orthorhombic MoCs2O4 was studied in r²SCAN, where its average volume per atom equals 23.2 Å³ per atom. In experiments on MoCs2O4 (Pnma), the volume is 23.15 Å³/atom (diffraction).
Within r²SCAN, Y3FeCo6Ni2 [R-3m] is found to have an average volume per atom of 14.6 Å³ per atom.